First-principles data

[r²SCAN] A15 niobium-germanium (Pm-3n), Al replacing Ge (AlGe), 1 in 8 (remark: doubtful: the average over energy may be far from the value at the Fermi level itself, and can even change the other way): density of states within about 0.4 eV of the Fermi level = 1.015 states/eV per atom
[GGA-PBEsol] rhombohedral Hf2CN (R-3m), Zr replacing Hf (ZrHf) (next to 3 C and 3 N), 6.25% Zr: density of states within about 0.4 eV of the Fermi level = 0.237 states/eV per atom
[PBE+D3(BJ)] trigonal ordered ReS1.5Se0.5 (P3m1): density of states within about 0.4 eV of the Fermi level = 0.733 states/eV per atom
[GGA-PBE] orthorhombic ordered Ta0.2Nb0.8N (Amm2), F replacing N (FN) (site 3 of 5), 20% F: density of states within about 0.4 eV of the Fermi level = 0.323 states/eV per atom
[SCAN] cubic ordered GaSb0.75P0.25 (P-43m) (remark: doubtful): density of states within about 0.4 eV of the Fermi level = 0.035 states/eV per atom
[GGA-PBEsol] trigonal TiTaNbC3 (P3m1): density of states within about 0.4 eV of the Fermi level = 0.320 states/eV per atom
[GGA-PBE] trigonal Mo2Ta2CN3 (P3m1): density of states within about 0.4 eV of the Fermi level = 0.317 states/eV per atom
[WC] orthorhombic W2MoSi6 (Fmmm), neutral H interstitial (H_i), 27-atom cell: density of states within about 0.4 eV of the Fermi level = 0.152 states/eV per atom
[PW91] Pd (Fm-3m) (remark: doubtful): density of states within about 0.4 eV of the Fermi level = 1.661 states/eV per atom
[TPSS] monoclinic NbW2GeSi5 (Cm), neutral Ge-on-W antisite (GeW) (next to 2 Ge and 8 Si), 27-atom cell: density of states within about 0.4 eV of the Fermi level = 0.254 states/eV per atom
[GGA-PBE] NaLiBa5CaN2 (Amm2): density of states within about 0.4 eV of the Fermi level = 0.753 states/eV per atom
[r²SCAN] rhombohedral RuPdSi4 (R-3m), As replacing Si (AsSi) (10-fold site), 25% As: density of states within about 0.4 eV of the Fermi level = 0.312 states/eV per atom
[rev-vdW-DF2] trigonal HfVS4 (P-3m1), Nb replacing vanadium (Nb_V), 1 in 4: density of states within about 0.4 eV of the Fermi level = 0.374 states/eV per atom, spin polarisation near the Fermi level = 64.16 %, net spin moment of the cell = 3.949 μB, largest spin moment on one atom = 1.227 μB
[r²SCAN] Mo2Pt4NiSi5 (Pm), Ge substituting for Si (site 5 of 5), 1 in 10: density of states within about 0.4 eV of the Fermi level = 0.432 states/eV per atom
[GGA-PBEsol] tetragonal CsSeO4 (I41/amd) (remark: doubtful): density of states within about 0.4 eV of the Fermi level = 0.802 states/eV per atom
[rSCAN] cubic CoNi3Si8 (Pm-3m), Ag replacing Ni (AgNi), 1 in 6: density of states within about 0.4 eV of the Fermi level = 0.228 states/eV per atom
[GGA-PBE] orthorhombic Zr3WRu2Si3 (Amm2), Hf replacing Zr (HfZr) (site 1 of 2), 16.7% Hf: density of states within about 0.4 eV of the Fermi level = 0.378 states/eV per atom
[GGA-PBE] Ta2VN3 (P-6), under -2.25% of biaxial strain in the (0001) plane (remark: doubtful): density of states within about 0.4 eV of the Fermi level = 0.210 states/eV per atom
[LDA] rhombohedral MnCo3 (R-3m): density of states within about 0.4 eV of the Fermi level = 1.463 states/eV per atom, spin polarisation near the Fermi level = -32.67 %, largest spin moment on one atom = 2.408 μB; vs observed: Co0.75Mn0.25 (alloy, Fm-3m): ordered moment 0.6 μB (for Co, average moment)
[GGA-PBEsol] tetragonal AlFeCo2 (P4/mmm): density of states within about 0.4 eV of the Fermi level = 0.533 states/eV per atom, spin polarisation near the Fermi level = -5.09 %, largest spin moment on one atom = 2.679 μB; vs observed: CoFe0.5Al0.5 (Pm-3m): ordered moment 2.68 μB (film, 10 nm, for Fe, 300 K, XMCD sum rules)
[GGA-PBEsol] tetragonal Ag3Al4 (I4/mmm), B replacing Al (BAl) (next to 4 Ag and 8 Al), 1 in 20: density of states within about 0.4 eV of the Fermi level = 0.331 states/eV per atom
[r²SCAN] hexagonal TaW2Mo2N5 (P-6m2), neutral Mo vacancy (VMo), 40-atom cell: density of states within about 0.4 eV of the Fermi level = 0.417 states/eV per atom
[r²SCAN] orthorhombic ordered Hf0.25Zr0.75C (Cmmm), Ti replacing Hf (TiHf), under -2.4% of biaxial strain in the (110) plane, 1 in 4: density of states within about 0.4 eV of the Fermi level = 0.132 states/eV per atom
[GGA-PBEsol] trigonal platinum dibismuthide (P31m), neutral Bi vacancy (VBi) (site 3 of 3), 27-atom cell: density of states within about 0.4 eV of the Fermi level = 0.450 states/eV per atom
[LDA] NbMoCN (R3m), Sb substituting for Mo, 1 in 7: density of states within about 0.4 eV of the Fermi level = 0.343 states/eV per atom
[SCAN] YIn3N4 (Pm-3m) (remark: doubtful: the average over energy may be far from the value at the Fermi level itself, and can even change the other way): density of states within about 0.4 eV of the Fermi level = 0.178 states/eV per atom
[GGA-PBEsol] trigonal Ga3AlN3P (P3m1): density of states within about 0.4 eV of the Fermi level = 0.059 states/eV per atom
[rSCAN] tetragonal Hf2ZrTi2N5 (I4/mmm), O replacing N (ON) (next to 4 Hf, 1 Ti and 1 Zr), 20% O: density of states within about 0.4 eV of the Fermi level = 0.337 states/eV per atom
[r²SCAN] monoclinic PtNiGe2 (P21/c): density of states within about 0.4 eV of the Fermi level = 0.273 states/eV per atom
[GGA-PBEsol] orthorhombic Ga4N3As (Amm2): density of states within about 0.4 eV of the Fermi level = 0.080 states/eV per atom
[GFN1-xTB (tight binding)] trigonal NbSi3C4 (P3m1), neutral C vacancy (VC) (site 1 of 4), 32-atom cell: density of states within about 0.4 eV of the Fermi level = 0.556 states/eV per atom
[r2SCAN+D3(BJ)] trigonal HfTi4S3Se7 (P3m1): density of states within about 0.4 eV of the Fermi level = 0.184 states/eV per atom